crystal	space group	case	theory	result	expt.
CaSc2O4	#141	P_O, 1 out of 16	vdW-DF-cx	total spin moment ms of the cell 1 μB; largest local magnetic moment (spin contribution) 0.577 μB	-
(100)-oriented ordered AgIn0.5Ga0.5Te2 surface	#121	film 15.7 angstroms in thickness	HSE06 hybrid DFT	calculated direct band gap 1.310 eV	AgIn0.5Ga0.5Te2 (alloy, I-42d): band gap 1.14 eV (film, optical absorption)
IrNiCu2Al4	#35	Pt_Ir, 1 out of 4	DFT (PBEsol)	mean density of states in a window of roughly ±0.4 eV centred on EF 0.277 states/eV per atom	-
CaPdSeO6	P312	(11-20) surface, 10.0 Å film	HISS	ionization potential 8.20 eV	-